crystal, symmetry, system, experiment, method, remark, result
Ti2IrGe5, C222, -, -, DFT-r2SCAN, -, density of electronic states g(E) within roughly 0.2 eV on either side of the Fermi level 0.460 states/eV per atom
CrB3, R-3m, on the lattice of ReB3, -, DFT-r2SCAN, "doubtful: the average over energy may be far from the value at the Fermi level itself, and can even change the other way", density of electronic states g(E) within roughly 0.2 eV on either side of the Fermi level 0.361 states/eV per atom
Cd2Fe3Si, "R-3m, No. 166", -, -, r2SCAN+SOC, -, density of electronic states g(E) within roughly 0.2 eV on either side of the Fermi level 0.589 states/eV per atom; maximum site-projected spin moment 2.631 μB; maximum absolute m_orb over all atomic sites 0.049 μB
β-tungsten, -, uniaxially strained by +1% along [110], -, DFT-PBEsol, -, "density of electronic states g(E) within roughly 0.2 eV on either side of the Fermi level 0.311 states/eV per atom; strain energy E_s 1.576 meV atom⁻¹; uniaxial stress (+ tensile, − compressive) 3.163 GPa"
fluorite-type nickel disilicide, -, -, plasma energy 4.6 eV (Drude fit to optical constants), DFT-PBEsol, -, density of electronic states g(E) within roughly 0.2 eV on either side of the Fermi level 0.298 states/eV per atom; mean carrier speed at the Fermi energy 6.585 10⁵ m/s; ħω_p (directional average) 5.520 eV; (ρλ)_avg over directions 12.91 10⁻¹⁶ Ω m²
CaSn2Bi, "P4/mmm, No. 123", -, -, LAK, -, density of electronic states g(E) within roughly 0.2 eV on either side of the Fermi level 0.500 states/eV per atom
VMo2B2, P4/mbm, -, -, HISS+SOC, -, density of electronic states g(E) within roughly 0.2 eV on either side of the Fermi level 0.297 states/eV per atom
Pt2Cu3, "R-3m, No. 166", "(0001) biaxial strain, ε = -1.2%", -, DFT-HSE06, -, density of electronic states g(E) within roughly 0.2 eV on either side of the Fermi level 0.268 states/eV per atom; strain energy E_s 5.375 meV atom⁻¹; average in-plane stress (σ_xx + σ_yy)/2 (tensile > 0) -5.538 GPa
ordered Sr0.5Ca0.5CdSn, "P3m1, No. 156", -, -, DFT-PBEsol, -, density of electronic states g(E) within roughly 0.2 eV on either side of the Fermi level 0.120 states/eV per atom; G_H 31.97 GPa; VRH-averaged elastic modulus E 77.82 GPa; C11 95.98 GPa; C12 39.33 GPa; C13 22.67 GPa
Ti3Cu4, "I4/mmm, No. 139", "(001) biaxial strain, ε = +2%", "unstrained Ti3Cu4 (I4/mmm): ordered moment 0.17 μB (single crystal, for Ti, 5 K, single-crystal neutron diffraction)", DFT (LDA), -, density of electronic states g(E) within roughly 0.2 eV on either side of the Fermi level 0.629 states/eV per atom; spin polarization around the Fermi energy 0.29 %; maximum site-projected spin moment 0.086 μB
Ti3Ru, "Immm, No. 71", "biaxially strained by +2% in the (001) plane, cell otherwise fixed", -, DFT-HSE06, -, density of electronic states g(E) within roughly 0.2 eV on either side of the Fermi level 0.752 states/eV per atom; mean carrier speed at the Fermi energy 3.033 10⁵ m/s; strain energy E_s 14.90 meV atom⁻¹; average in-plane stress (σ_xx + σ_yy)/2 (tensile > 0) 7.232 GPa
BaPtIn3, "I4mm, No. 107", -, -, DFT-PBEsol, -, density of electronic states g(E) within roughly 0.2 eV on either side of the Fermi level 0.504 states/eV per atom
Sc2AgIn, Fm-3m, -, -, BEEF-vdW, -, density of electronic states g(E) within roughly 0.2 eV on either side of the Fermi level 1.025 states/eV per atom; mean carrier speed at the Fermi energy 2.021 10⁵ m/s
Mg2ScPb, P4/mmm, -, -, MVS, -, density of electronic states g(E) within roughly 0.2 eV on either side of the Fermi level 0.349 states/eV per atom; mean carrier speed at the Fermi energy 6.729 10⁵ m/s
HfNb3N4, "I4/mmm, No. 139", -, -, BEEF-vdW, -, density of electronic states g(E) within roughly 0.2 eV on either side of the Fermi level 0.493 states/eV per atom
MoNiGa, "P-62m, No. 189", keeping the TaNiGa lattice, -, HSE03, -, density of electronic states g(E) within roughly 0.2 eV on either side of the Fermi level 0.933 states/eV per atom